First-principles data

We ran MACE-MPA-0 (machine-learned potential) on Ag$_{2}$SnSe$_{3}$ [Fdd2, #43] and found that its volume is 28.6 A^3/atom.
When Sc$_{4}$Sb$_{3}$Te [Cmmm, #65] is calculated with GGA-PBEsol, the calculated bandgap energy is 0.00 eV.
When the ZrPdAg(1 1 0) surface [I4mm, #107] (d$_{slab}$ = 7.4 Å) is calculated with GGA-PBEsol, the D(E) averaged from about 0.2 eV below to about 0.2 eV above E$_{F}$ is 0.681 states/eV per atom.
When Nb6Si3S3Te2Se [P31m] is calculated with rev-vdW-DF2, the D(E) averaged from about 0.4 eV below to about 0.4 eV above E$_{F}$ is 0.425 states/eV per atom and the excess enthalpy over a mechanical mixture of P3m1 Nb$_{2}$SiSTe and P3m1 Nb$_{2}$SiSSe is -0.030 meV atom⁻¹.
When a neutral Nb vacancy in NbMn2 [P63/mmc] (36-atom cell) is calculated with GGA-PBEsol, the D(E) averaged from about 0.4 eV below to about 0.4 eV above E$_{F}$ is 1.366 states/eV per atom.
We ran optB88-vdW on NbSi$_{3}$C$_{4}$ [Pm, #6] and found that its D(E) averaged from about 0.4 eV below to about 0.4 eV above E$_{F}$ is 0.212 states/eV per atom.
We ran r²SCAN on the LaPt$_{2}$SnP(1 1 0) surface [P4/nmm, #129] (d$_{slab}$ = 4.5 Å) and found that its vacuum work function is 4.06 eV.
When Ta$_{6}$NbCo$_{6}$ [R$\bar{3}$m, #166] is calculated with MACE-MPA-0 (machine-learned potential), the enthalpy of formation is -0.25 eV/atom.
We ran r2SCAN+SOC on the neutral point defect Vac$_\text{Nb}$ (next to 6 Mo, 6 Nb and 2 W) in Nb$_{5}$W$_{2}$Mo$_{5}$ [C2/m, #12] (36-site supercell, all Δμ = 0 relative to the elemental phases) and found that its formation enthalpy is 4.12 eV.
We ran HSE on Ag$_{3}$Zn$_{6}$GaB$_{2}$O$_{12}$ [I222, #23] and found that its calculated bandgap energy is 1.91 eV.
We ran SCAN+rVV10 on rock salt CeO and found that its D(E) averaged from about 0.2 eV below to about 0.2 eV above E$_{F}$ is 0.839 states/eV per atom and its average v$_{F}$ is 2.282 10⁵ m/s.
When CoNi$_{3}$ [R$\bar{3}$m, #166] is calculated with HSE, the D(E) averaged from about 0.2 eV below to about 0.2 eV above E$_{F}$ is 0.490 states/eV per atom, the spin polarisation of the electronic states near the Fermi level is -58.85 % and the maximum local spin moment is 2.132 μ_B. In experiments on CoNi3 (alloy, Fm-3m), the ordered moment is 1.9 μB (for Co, neutron diffuse scattering).
We ran r²SCAN on the point defect W$_\text{Mo}$ in Ta$_{7}$Mo [P4/mmm, #123] (1/4 substitution) and found that its D(E) averaged from about 0.4 eV below to about 0.4 eV above E$_{F}$ is 1.144 states/eV per atom.
We ran PET-OMat-S (machine-learned potential) on Mg$_{4}$LaIr$_{2}$ [P4$_{2}$/mnm, #136] and found that its volume is 20.7 A^3/atom.
When the Cs$_{4}$RhO$_{4}$(1 0 0) surface [I4/m, #87] (d$_{slab}$ = 8.6 Å) is calculated with r2SCAN+D3(BJ) (remark: not the ground state), the calculated bandgap energy is 0.98 eV.
We ran vdW-DF2 on the neutral point defect W$_\text{Al}$ in Nb$_{2}$WAlC$_{2}$ [P6$_{3}$mc, #186] (48-site supercell, all Δμ = 0 relative to the elemental phases) (remark: doubtful: it includes the strain energy of another functional's geometry) and found that its formation enthalpy is 1.79 eV.
When the neutral point defect Vac$_\text{Cr}$ in WCr$_{2}$PtN [P4/mmm, #123] (40-site supercell, all Δμ = 0 relative to the elemental phases) is calculated with MACE-MPA-0 (machine-learned potential), the formation enthalpy is 1.37 eV.
We ran HSE on the BaSiF$_{6}$(11$\bar{2}$0) surface [R$\bar{3}$m, #166] (d$_{slab}$ = 10.8 Å) and found that its CBM depth below vacuum is 1.13 eV.
When the point defect Mg$_\text{In}$ (site 2 of 4) in In$_{4}$Al$_{4}$P$_{3}$As$_{5}$ [Cm, #8] (1/8 substitution) is calculated with HSE (remark: doubtful: the k-mesh, or the interpolation on it, may be too coarse), the calculated widest gap in the density of states around E$_{F}$ is 1.568 eV.
We ran GGA-PBEsol on the wolframite-type ScTaO$_{4}$(1 1 0) surface (d$_{slab}$ = 7.3 Å) and found that its CBM depth below vacuum is 3.31 eV.
We ran r2SCAN+rVV10 on ordered W$_{0.5}$Mo$_{0.5}$O$_{3}$ [Pm, #6] and found that its enthalpy of formation is -2.19 eV/atom.
We ran r²SCAN on the point defect Y$_\text{Lu}$ in LuAuAl [P31m, #157] (1/9 substitution) and found that its D(E) averaged from about 0.4 eV below to about 0.4 eV above E$_{F}$ is 0.457 states/eV per atom.
We ran HSE12s on the orthorhombic SrSnO$_{3}$(0 0 1) surface [Pnma, #62] (d$_{slab}$ = 5.7 Å) and found that its CBM depth below vacuum is 2.46 eV.
We ran SOGGA on Li$_{4}$Bi$_{4}$SeS$_{3}$ [Cm, #8] and found that its volume is 23.7 A^3/atom.